How well do first-principles methods describe Li2CoW2O8 (P-1)?

Highest zone-center phonon (calculated without LO-TO splitting). Calculations give 909 cm⁻¹ with r2SCAN+U. In the lab it is 910 cm⁻¹ (powder, infrared absorption).

Band gap. Calculations give 4.04 eV with HSE06, 0.50 eV with PBE, 1.59 eV with r2SCAN and 3.29 eV with r2SCAN+U. Measurements give 2.96 eV (optical gap, powder) and 2.69 eV (optical gap, powder, UV-visible spectroscopy).

Volume. Calculations give 10.7 Å³/atom with PBE, 10.37 Å³/atom with r2SCAN and 10.45 Å³/atom with r2SCAN+U. Measurements give 10.49 Å³/atom (diffraction).